{"formula": "RbSn2AsBr2", "sg": "P-6m2", "xc": "SevenNet-l3i5 (machine-learned potential)", "volume per atom [Å3/atom]": 34.0}
{"formula": "wurtzite ZnSe", "xc": "PBEsol", "volume per atom [Å3/atom]": 22.4, "expt.": "volume 22.39 Å³/atom (diffraction)"}
{"formula": "ordered Zr0.5Ti0.5Se2", "sg": "Cmmm, #65", "xc": "MACE-MPA-0 (machine-learned potential)", "volume per atom [Å3/atom]": 25.3, "expt.": "Zr0.5Ti0.5Se2 (P2/m): volume 23.13 Å³/atom (diffraction)"}
{"formula": "Sr2PbTiO6", "sg": "I4/m, #87", "xc": "PBEsol", "volume per atom [Å3/atom]": 13.1}
{"formula": "CuAu-type NiPt", "xc": "EAM (force field)", "volume per atom [Å3/atom]": 12.6}
{"formula": "Cs2AgYBr6", "sg": "P4/mmm, #123", "xc": "PBEsol", "volume per atom [Å3/atom]": 35.3}
{"formula": "Si3CGe2", "sg": "I-4m2, #119", "xc": "PBE", "volume per atom [Å3/atom]": 17.6}
{"formula": "LiGaS2", "sg": "P21", "case": "+2.4% uniaxial strain along [100]", "xc": "PET-OMAD-S (machine-learned potential)", "volume per atom [Å3/atom]": 20.1, "expt.": "unstrained LiGaS2 (Pna21): volume 19.90 Å³/atom (diffraction)"}
{"formula": "La2YLuO6", "sg": "P3m1, #156", "case": "-0.5% [0001] uniaxial strain", "xc": "PBE", "volume per atom [Å3/atom]": 15.0}
{"formula": "ordered Sn0.2Si0.3Ge0.5", "sg": "R3m, #160", "xc": "SevenNet-l3i5 (machine-learned potential)", "volume per atom [Å3/atom]": 24.6}
{"formula": "La2Sc2Si3", "sg": "P-6m2, #187", "case": "at 1.5 gigapascals", "xc": "LDA", "volume per atom [Å3/atom]": 26.7}
{"formula": "TaSi3C2Ge2", "sg": "Cm, #8", "xc": "GFN1-xTB (tight binding)", "volume per atom [Å3/atom]": 14.1}